Simulation summary

hexagonal PbHSeBr (P63mc) by N12 → volume 29.0 Å3/atom
rhombohedral RuAlO3 (R-3) by SevenNet-0 (machine-learned potential) → volume 9.8 Å3/atom
trigonal MnCo2Pd (P3m1) by PET-OMat-S (machine-learned potential) → volume 12.7 Å3/atom
cubic silver tetracyanoborate (P-43m), at 6 GPa by DFT-r2SCAN → volume 16.9 Å3/atom
chalcopyrite magnesium silicon phosphide (I-42d) by GAM → volume 20.7 Å3/atom; vs measured: volume 20.65 Å³/atom (diffraction)
orthorhombic CaPb2Te3 (Immm), +0.5% uniaxial strain along [010] by PET-OMat-S (machine-learned potential) → volume 34.8 Å3/atom
monoclinic Rb2Ag2HfTe4 (C2/m), +1% biaxial strain in the (001) plane by PET-OMat-S (machine-learned potential) → volume 33.1 Å3/atom
rhombohedral AlGa4NP4 (R3m) by GFN1-xTB (tight binding) → volume 20.5 Å3/atom
tetragonal CuZr2Sb3 (P-4m2), +2% biaxial strain in the (001) plane by SevenNet-l3i5 (machine-learned potential) → volume 22.6 Å3/atom; vs measured: unstrained CuZr2Sb3 (P-4m2): volume 22.51 Å³/atom (diffraction)
orthorhombic hafnium silicate (Cmmm), +1.2% biaxial strain in the (010) plane by DFT-HSE06 → volume 10.3 Å3/atom; vs measured: unstrained HfSiO4 (I41/amd): volume 10.73 Å³/atom (diffraction)
monoclinic C28H22O2S4 (P21/c), at 1 GPa by r2SCAN+rVV10 → volume 9.8 Å3/atom; vs measured: C28H22O2S4 (P21/c) at ambient pressure: volume 10.96 Å³/atom (173 K, diffraction)
rhombohedral Sc4RhCo2Cd (R-3m) by DFT-r2SCAN → volume 17.6 Å3/atom
chalcopyrite zinc tin phosphide by PBEsol+D3 → volume 22.1 Å3/atom
tetragonal lead(IV) sulfide (I4/mcm) by DFT-r2SCAN → volume 23.8 Å3/atom
hexagonal HfPtGe (P-62m) by PET-MAD-S 1.6 (machine-learned potential) → volume 17.0 Å3/atom
Zr2RuCo (R-3m) by DFT-PBEsol (remark: not the ground state) → volume 16.3 Å3/atom
trigonal Ni7PtSn8 (P-3m1) by CHGNet 0.3.0 (machine-learned potential) → volume 17.9 Å3/atom
La2Cu2AlInGa4 (Pmm2) by DFT-HSE06 → volume 20.1 Å3/atom
tetragonal Sr3TiPbO7 (I4mm) by DFT-r2SCAN → volume 14.3 Å3/atom
Pt8Al (I4/mmm), -2% uniaxial strain along [001] by GFN1-xTB (tight binding) → volume 16.4 Å3/atom
tetragonal Sn3Te (P4/mmm) by DFT (LDA) → volume 28.9 Å3/atom
tetragonal Fe3N2 (I4/mmm), no spin by DFT-r2SCAN → volume 8.8 Å3/atom
orthorhombic HfTi3C2N2 (Pmmm), -0.5% biaxial strain in the (001) plane by GFN1-xTB (tight binding) → volume 10.0 Å3/atom
L10 NiPt by DFT-PBEsol → volume 12.8 Å3/atom